CdZnSeTe in R3m, no. 160 by PBE -> V/N 29.7 Å³ per atom
B1 indium(III) phosphide by r2SCAN -> V/N 20.7 Å³ per atom [measured: InP (F-43m): volume = 25.27 Å³/atom (diffraction)]
HfNbW₂Mo₄ in P4/mmm, no. 123 by SevenNet-0 (machine-learned potential) -> V/N 16.8 Å³ per atom
Ge₄OS₃ in Pm, no. 6, -2.4% uniaxial strain parallel to [010] by rev-vdW-DF2 -> V/N 19.8 Å³ per atom
PdGeO2 in R-3m, -1.2% biaxial strain in the (0001) plane by MACE-MPA-0 (machine-learned potential) -> V/N 12.3 Å³ per atom
Sr2ZrPbO6 in P4/mmm by PBE -> V/N 15.3 Å³ per atom
BST50 (BaSrTi₂O₆) in P4/mmm, no. 123, +1.2% biaxial strain parallel to (100) by CHGNet 0.3.0 (machine-learned potential) -> V/N 12.9 Å³ per atom
SrCaF₄ in P4/mmm, no. 123 by PBEsol -> V/N 14.6 Å³ per atom